Simulation summary

compound & space group & system & functional & remark & calculated band gap [eV] & experiment \\
\hline
InN$_{4}$V$_{3}$ & Pm$\bar{3}$m, cubic & - & PBE & not the ground state & 0.00 & - \\
CGeSnTi & Pmm2, orthorhombic & (001)-plane biaxial strain: +1% & PBE & - & 0.00 & - \\
TaMoO4 & - & sheet, -1.5% biaxial strain in its plane & PBEsol & - & 0.00 & - \\
C$_{2}$SiZr & P3m1, trigonal & - & PBEsol & - & 0.71 & - \\
MoS$_{2}$Se$_{2}$W & P3m1, trigonal & - & HSE06@PBE & - & 1.09 & MoS2Se2W (alloy, P63/mmc): optical gap = 1.74 eV (nanostructure, UV-Vis absorbance) \\
NbO$_{6}$Sr$_{2}$Ti & P4/mmm, tetragonal & under 2 GPa pressure & PBE & - & 0.00 & - \\
CaCl$_{2}$H$_{2}$Na$_{2}$ & P4/mmm, tetragonal & - & PBE+D4 & - & 2.73 & - \\
Be$_{2}$ClLuN$_{2}$ & P$\bar{6}$m2, hexagonal & - & PBE & - & 0.98 & - \\
MgNi2O3 & P-3m1 & -3% biaxial strain in the (0001) plane & PBEsol0 & - & 4.67 & - \\
ordered InP$_{0.5}$As$_{0.5}$ & P3m1, trigonal & - & PBEsol & doubtful: the gap is so narrow that the bands may be crossed or inverted & 0.06 & - \\
In2GaAl3N6 & P31m & P31m order with 33% unlike pairs & HSE06 & - & 2.29 & - \\
PbF4 & I4/mmm & at 2 GPa & PBE+D3(BJ) & - & 1.92 & - \\
Cd$_{3}$S$_{2}$Se$_{2}$Zn & P3m1, trigonal & - & RPBE & - & 0.95 & - \\
strontium tellurite & P2$_{1}$/m, monoclinic & - & r2SCANh & - & 2.56 & - \\
InCu7O4 & C2/m & +2.25% biaxial strain in the (001) plane, other dimensions held & PBEsol & - & 0.52 & - \\
Ba2CaTi3O9 & Cmmm & +2.4% shear strain between [001] and [100] & PBEsol & - & 1.77 & - \\
ordered CdS$_{0.8}$Se$_{0.2}$ & Cm, monoclinic & (010)-plane biaxial strain: +3% & PBE0@PBE & - & 2.15 & - \\
Li2SbOF5 & P31 & +0.8% biaxial strain in the (0001) plane & HSE06@PBE & - & 4.49 & - \\
Na2Zn2SiSe & P4mm & +3% biaxial strain in the (001) plane, other dimensions held & PBEsol & doubtful: the gap is so narrow that the bands may be crossed or inverted & 0.10 & - \\
ordered Ge$_{0.5}$Si$_{0.5}$O$_{2}$ & P2$_{1}$, monoclinic & under 12 GPa pressure & HSE06@PBE & - & 5.99 & - \\
HfSn3S8 & I-42m & - & SCAN & - & 0.00 & - \\
H$_{2}$KLiO$_{2}$ & Pm, monoclinic & (100)-plane biaxial strain: -3% & GW (G0W0@PBE) & - & 5.74 & - \\
yttrium niobate & P$\bar{4}$m2, tetragonal & - & PBEsol & - & 1.66 & YNbO4 (C2/c): optical gap = 4.4 eV (luminescence excitation spectrum) \\
Al$_{3}$InO$_{8}$Zn$_{2}$ & R$\bar{3}$m, rhombohedral & +1.2% shear, axes [1$\bar{1}$00] and [0001] & PBEsol & - & 2.72 & - \\